First-principles data

Crystal, Space group, Case, Theory, Remark, Theoretical band gap [eV], experimental value
Pt2LiAg3H4, C2, -, LDA, -, 0.00, -
CdCl2, Pnnm, "(001) surface, 3.9 Å film", rSCAN, -, 3.98, "bulk CdCl2 (R-3m): band gap = 6.4 eV (single crystal, near-normal-incidence reflectance)"
Pb2PF, R-3m, -, LDA, -, 0.00, -
Cd2STe, No. 156, -, PBEsol, doubtful: so small a gap may close between the k-points, 0.03, -
NiRuSi4(101), No. 123, 9.5 Å thick, PBEsol, -, 0.00, -
GeSb, No. 225, -, PBEsol, -, 0.00, -
ZrSSe, P3m1, -, rSCAN, -, 0.70, "ZrSSe (alloy, P-3m1): band gap = 1.32 eV (optical absorption)"
In3O6Sc, No. 146, -, HSE06, -, 3.73, -
ScNbS2Se2, Pm, -, optB88-vdW, -, 0.00, -
C4Si3Ti(11-20), No. 156, 6.3 Å thick, HSE06, -, 1.95, -
Ni3Fe, -, "(111) film, about 10 Å thick", PBEsol, -, 0.00, -
Sb2SnTe4, -, 2D slab, PBEsol, -, 0.67, -
Zn2CdS3, Cmc21, -, HSEsol, -, 2.68, -
CaBrCl, P2/m, -, GW (G0W0@PBE), -, 7.78, -
CaMoO4(001), No. 88, 5.5 Å thick, LDA, -, 3.68, "bulk CaMoO4 (tetragonal scheelite, I41/a): band gap = 4.5 eV (single crystal, optical absorption)"
Ge4SSnTe4, No. 8, -, HSE06@PBE, -, 0.59, -
BCV2(110), No. 123, 4.2 Å thick, LDA, -, 0.00, -
lonsdaleite Ge, -, -, r2SCAN, doubtful: the gap is so narrow that the bands may be crossed or inverted, 0.07, -
CdMgS2(11-20), No. 156, 6.0 Å thick, HSE06@PBE, -, 3.65, -
C4KY(010), No. 12, 5.8 Å thick, PBE, -, 2.34, -
As2In4PSb, No. 111, -, r2SCAN, -, 0.00, -
HgMgS4Zn2, No. 156, -, PBEsol, -, 0.97, -
AcClO, No. 129, -, PBE0, -, 6.54, -
CuPt, -, "(11-20) surface slab, parent-cubic {110} orientation, thickness of about 10 Å, with replacement of the outermost copper by nickel", r2SCAN, -, 0.00, -